First-principles data

Q: What does HSE06 hybrid DFT give for tetragonal Cl2I4Na2Th (space group P4_2/mnm)?
A: The calculated smallest valence-to-conduction band separation at the same k-point is 3.94 eV.

Task: estimate the HSE06 hybrid DFT result for rhombohedral AsLaOZn (space group R-3m).
Answer: calculated smallest valence-to-conduction band separation at the same k-point 1.69 eV, calculated Eg^SOC 1.59 eV, calculated density 6.28 g/cm3 and energy relative to the most stable decomposition products 26 meV/atom
Experimentally, AsLaOZn (P4/nmm) has an optical gap of 1.5 eV (direct allowed; weak absorption tail below 3 eV, assigned with bulk data and calculations, optical absorption). Experimentally, AsLaOZn (tetragonal ZrCuSiAs-type, P4/nmm) has a band gap of 1.5 eV (quoted from earlier work).

Q: What does HSE06 hybrid DFT give for K2LiGdH6 (space group Fm-3m)?
A: The calculated smallest valence-to-conduction band separation at the same k-point is 3.76 eV and the calculated Eg^SOC is 3.11 eV.

Q: What does r2SCAN meta-GGA give for KNaP2 (space group P212121)?
A: The calculated smallest valence-to-conduction band separation at the same k-point is 1.28 eV.

Task: estimate the HSE06 hybrid DFT result for Sr4Ni3O10 (space group Cmce).
Answer: calculated smallest valence-to-conduction band separation at the same k-point 2.15 eV

Task: estimate the HSE06 hybrid DFT result for UO2(SeO4) (space group P21/c).
Answer: calculated smallest valence-to-conduction band separation at the same k-point 4.41 eV and calculated Eg^SOC 4.09 eV

Task: estimate the HSE06 hybrid DFT result for trigonal lutetium oxysulphide (Lu2O2S) (space group P-3m1).
Answer: calculated smallest valence-to-conduction band separation at the same k-point 4.27 eV and calculated Eg^SOC 4.13 eV
Measurements on it find an optical gap of 4.48 eV (at an unstated temperature, by diffuse reflectance, on a powder) and a band gap of 4.48 eV (powder, diffuse reflectance).

Task: estimate the HSE06 hybrid DFT result for hexagonal La3S6Sb (space group P6_3).
Answer: calculated smallest valence-to-conduction band separation at the same k-point 2.77 eV and calculated Eg^SOC 2.60 eV